compound & space group & system & functional & result & experimental value \\
\hline
alpha-PtTi & - & uniaxial [010] strain of +3% & r2SCAN & lattice constant a 4.560 Å; lattice constant b 2.846 Å; lattice constant c 4.833 Å; density 12.86 g/cm³; mean distance to the nearest neighbour 2.739 Å; shortest distance from Pt to its first shell of neighbours 2.739 Å & PtTi (Pmma): a = 4.592, b = 2.761, c = 4.838 Å (powder, on the paper's own axes) \\
Zr2S3 & C2/m & -2.25% uniaxial strain along [100] & r2SCAN & lattice constant a 6.147 Å; lattice constant b 10.94 Å; lattice constant c 6.392 Å; density 4.560 g/cm³; mean distance to the nearest neighbour 2.535 Å; shortest distance from Zr to its first shell of neighbours 2.530 Å & unstrained Zr2S3 (phase not stated): density 4.29 g/cm³ \\
sodium lutetium selenide NaLuSe2 & No. 166 & - & PBEsol & bulk modulus 43 GPa & - \\
Cs2PbHgCl6 & Fm-3m & -2.4% uniaxial strain along [111] & HSE06 & calculated band gap 2.21 eV & - \\